Computed values

| Formula | Space group | Case | Functional | Remark | Result | observed |
|---|---|---|---|---|---|---|
| tetragonal MoCu | P4/nmm | in the TiCu lattice | DFT (PBE) | - | density of states within about 0.2 eV of the Fermi level 0.656 states/eV per atom; mean Fermi velocity 3.596 10⁵ m/s | - |
| HfVMn | Imma | - | MACE-MPA-0 (machine-learned potential) | - | volume 15.2 Å³ per atom | - |
| α-lanthanum dicarbide | - | at p = 4 GPa | SevenNet-0 (machine-learned potential) | - | volume 16.4 Å³ per atom | LaC2 (I4/mmm) at ambient pressure: volume 16.95 Å³/atom (diffraction) |
| Sn3S2Se4 | - | sheet, -0.8% biaxial strain in its plane | DFT (PBEsol) | - | hole mass (harmonic mean over directions) 0.404 m_e; energy relative to the unstrained cell 1.629 meV/atom; mean in-plane stress, positive in tension -0.706 N/m | - |
| trigonal Fe3Co2Pd | P-3m1 | - | DFT (PBEsol) | - | volume 11.9 Å³ per atom | - |
| tetragonal Ba2SnTiO6 | P4/mmm | - | DFT (LDA) | - | calculated band gap 2.02 eV | - |
| trigonal Al3PAsSb | P3m1 | - | DFT (PBE) | - | hole mass (harmonic mean over directions) 0.243 m_e; shear modulus (Hill average) 36.92 GPa; Young's modulus (Hill average) 92.72 GPa; elastic constant C11 117.7 GPa; elastic constant C12 37.54 GPa | - |
| CrOF | - | two-dimensional crystal | DFT (PBEsol) | - | mean electron effective mass 0.64 electron masses | - |
| tetragonal BaSrZr2O6 | I-42m | - | DFT (PBEsol) | - | mean electron effective mass 0.70 electron masses | - |
| monoclinic TaPO5 | C2/c | - | hybrid DFT (HSE06) | - | calculated band gap 5.19 eV | - |
| trigonal MgCd2ZnS4 | P3m1 | +0.8% [11-20] uniaxial strain | DFT (PBEsol) | - | volume 22.9 Å³ per atom | - |
| rhombohedral GdGa3B4O12 | R32 | - | MACE-MPA-0 (machine-learned potential) | - | volume 10.0 Å³ per atom | - |
| NaAsSeTe | P3m1 | - | PET-OMat-S (machine-learned potential) | without LO-TO splitting | highest zone-center phonon frequency 240 cm⁻¹ | - |
| W2SSe3 | - | sheet, +1.6% uniaxial strain in its plane, at right angles to a shortest lattice vector | TPSS | - | calculated smallest direct gap 1.603 eV | - |
| ZrCd2 | P63/mmc | on the lattice of TiCd2 | optB88-vdW | - | calculated band gap 0.00 eV | - |
| orthorhombic Sc3TaO7 | C2221 | - | revTPSS | - | mean electron effective mass 1.41 electron masses | - |